First-principles data

Crystal	Space group	System	Method	Result	experiment
BaCdIn₃	#119	-	PET-MAD-S 1.6 (machine-learned potential)	volume 29.3 Å³ per atom	-
ScZr₄Tl	#65	-	r2SCAN+rVV10	formation energy -0.15 eV per atom	-
CaIrCoSi₂	#119	-	r2SCAN	lattice constant a 3.978 Å; lattice constant c 9.987 Å; density 7.300 g/cm³; mean distance to the nearest neighbour 2.483 Å	-
Mo₂VSi₆	#21	-	PET-OMat-S (machine-learned potential)	bulk modulus 192 GPa	-
carbon dioxide	#136	4 GPa	PET-MAD-S 1.6+D3(BJ) (machine-learned potential)	volume 11.4 Å³ per atom	CO2 (Pa-3) at ambient pressure: volume 14.82 Å³/atom (150 K, diffraction)
YNi₂Cu₄	#139	constrained to the YNi₂Zn₄ lattice	r2SCAN	mean distance to the nearest neighbour 2.513 Å; mean distance from the Cu site to its 11 nearest neighbours 2.697 Å	-
V8MoWAl2	I4/mmm	-	r2SCAN	formation energy -0.14 eV per atom	-
InTaSe₄	#13	-	SevenNet-l3i5 (machine-learned potential)	formation energy -0.52 eV per atom	-